Formula & Symmetry & Functional & Volume [Å³/atom] & experiment \\
\hline
orthorhombic Ca2AuN (calcium gold nitride) & Cmcm & DFT (r2SCAN) & 19.7 & volume 19.89 Å³/atom (diffraction) \\
tetragonal Sr5Cu2O8 (strontium copper oxide) & I4/mmm & DFT (r2SCAN) & 14.1 & - \\
Ti3N2 & R-3c & DFT (r2SCAN) & 11.1 & - \\
orthorhombic intermetallic W2Cr & Cmcm & DFT (r2SCAN) & 14.5 & - \\
monoclinic GeSi2O6 & C2 & DFT (r2SCAN) & 12.9 & - \\
triclinic ordered In0.5Ga1.5O3 & P-1 & DFT (r2SCAN) & 11.4 & - \\
cubic intermetallic HfMnFe4 & F-43m & DFT (r2SCAN) & 13.4 & - \\
hcp Fe & - & DFT (r2SCAN) & 12.2 & Fe (Im-3m): volume 11.76 Å³/atom (298 K, diffraction) \\
tetragonal intermetallic ScPd5Al2 & I4/mmm & DFT (r2SCAN) & 14.9 & - \\
LaCF & C2/m & r2SCAN+rVV10 & 16.4 & - \\
orthorhombic LiCoCrO4 (lithium cobalt chromium oxide) & Imma & r2SCAN+U & 9.6 & - \\
cubic intermetallic YCu4In & F-43m & DFT (r2SCAN) & 15.4 & - \\
NiAs-type RhBi & - & DFT (r2SCAN) & 21.0 & volume 20.55 Å³/atom (diffraction) \\
monoclinic BaGdCl5 (barium gadolinium chloride) & C2/c & r2SCAN+rVV10 & 25.6 & - \\
cubic perovskite SrMnO3 & - & r2SCAN+U & 11.0 & SrMnO3 (P63/mmc): volume 11.64 Å³/atom (diffraction) \\
monoclinic P2Te3 & C2/m & r2SCAN+rVV10 & 27.8 & - \\
orthorhombic F & Cmce & r2SCAN+rVV10 & 13.1 & - \\
rhombohedral Sn3Se4 (tin selenide) & R-3m & r2SCAN+rVV10 & 26.4 & - \\
icosahedral boron arsenide (B6As) & - & DFT (r2SCAN) & 9.2 & - \\
Zn2ZrO4 & P4322 & DFT (r2SCAN) & 11.8 & - \\
HfZr2Sn4Sb2 & C2 & DFT (r2SCAN) & 22.6 & - \\
tetragonal SrPd2Ge2 (strontium palladium germanide) & I4/mmm & DFT (r2SCAN) & 19.9 & - \\
orthorhombic SiSe & Pnma & rev-vdW-DF2 & 21.5 & - \\
Cr4Al3 & I4/mmm & DFT (r2SCAN) & 14.6 & - \\